La3RuTe (C2/m) was studied in HSE06, where its theoretical band-gap energy equals 0.00 eV.
Within HSE06, the (100) surface of monoclinic InGa₂P₃ (C2/m) (6.0 Å slab) is found to have a theoretical band-gap energy of 1.19 eV.
BaSrRhH5 (Imm2) was studied in PBEsol, where its theoretical band-gap energy equals 0.45 eV.
Within HISS, the (112̄0) surface of hexagonal Ru₃Ni (P6̄m2) (4.0 Å slab) is found to have a theoretical band-gap energy of 0.00 eV.
Within PBEsol, trigonal In₂GaN₃ (P3̄m1) is found to have a theoretical band-gap energy of 0.43 eV.
Sr2BiF2 (I4/mmm) was studied in rev-vdW-DF2, where its theoretical band-gap energy equals 0.00 eV.
A 2D form of monoclinic Sn₃Pt₂S₁₀ (C2/m) (2-layer slab) was studied in HISS, where its theoretical band-gap energy equals 2.69 eV.
A 2D form of monoclinic SnTiNb₂S₈ (Cm) (thickness 1 layer) was studied in HSE12, where its theoretical band-gap energy equals 0.00 eV.
Within HSE06, the (010) surface of orthorhombic ordered Zr₀.₄Ti₀.₆N (Immm) (4.4 Å slab) is found to have a theoretical band-gap energy of 0.00 eV.
Within SOGGA, tetragonal Y₄Ag (I4/mmm) is found to have a theoretical band-gap energy of 0.00 eV.
Within HSE06, the (100) surface of monoclinic FrAsSe₃ (P2₁) (19.8 Å slab) is found to have a theoretical band-gap energy of 1.48 eV.
The (101̄0) surface of rhombohedral Ru₅Ni (R32) (4.0 Å slab) was studied in HSE06, where its theoretical band-gap energy equals 0.00 eV.
The (010) surface of orthorhombic V₃Mo (Cmcm) (12.6 Å slab) was studied in EV93, where its theoretical band-gap energy equals 0.00 eV.
As measured, bulk MnO2 (P42/mnm) has a band gap of 0.26 eV (powder). Within r²SCAN+rVV10, the (001) surface of γ-MnO₂ (C2/m) (10.5 Å slab) (remark: not the ground state) is found to have a theoretical band-gap energy of 0.32 eV.
Within HSE06, the (110) surface of W3MoCr2 (P4/mmm) (8.6 Å film) is found to have a theoretical band-gap energy of 0.00 eV.
Within PBEsol, the (101̄0) surface of hexagonal Mg₃PtAl₃Ge₂ (P6̄2m) (17.5 Å slab) is found to have a theoretical band-gap energy of 0.00 eV.
BaAgSi (P213) was studied in r2SCAN, where its theoretical band-gap energy equals 0.00 eV.
Within HSE06, the (101̄0) surface of rhombohedral Sc₄RhPd₂Au (R3̄m) (6.7 Å slab) is found to have a theoretical band-gap energy of 0.00 eV.
Within r²SCAN+D3(BJ), monoclinic SrZrO₃ (C2/c) is found to have a theoretical band-gap energy of 4.63 eV.
Within PBEsol, tetragonal Ta₄Pt₅Zn (P4/mmm) is found to have a theoretical band-gap energy of 0.00 eV.
Within PBEsol+DMFT, the (100) surface of monoclinic CsVSe₂ (C2/c) (10.5 Å slab) is found to have a theoretical band-gap energy of 0.00 eV.
monoclinic Al₂BNAsP (Cm) was studied in PBEsol, where its theoretical band-gap energy equals 0.20 eV.
Within LDA, tetragonal TiPtAl₅ (P4/mmm) is found to have a theoretical band-gap energy of 0.00 eV.
The (001) surface of perovskite LuGaO₃ (Pnma) (10.3 Å slab) was studied in HSE12s+SOC, where its theoretical band-gap energy equals 4.53 eV.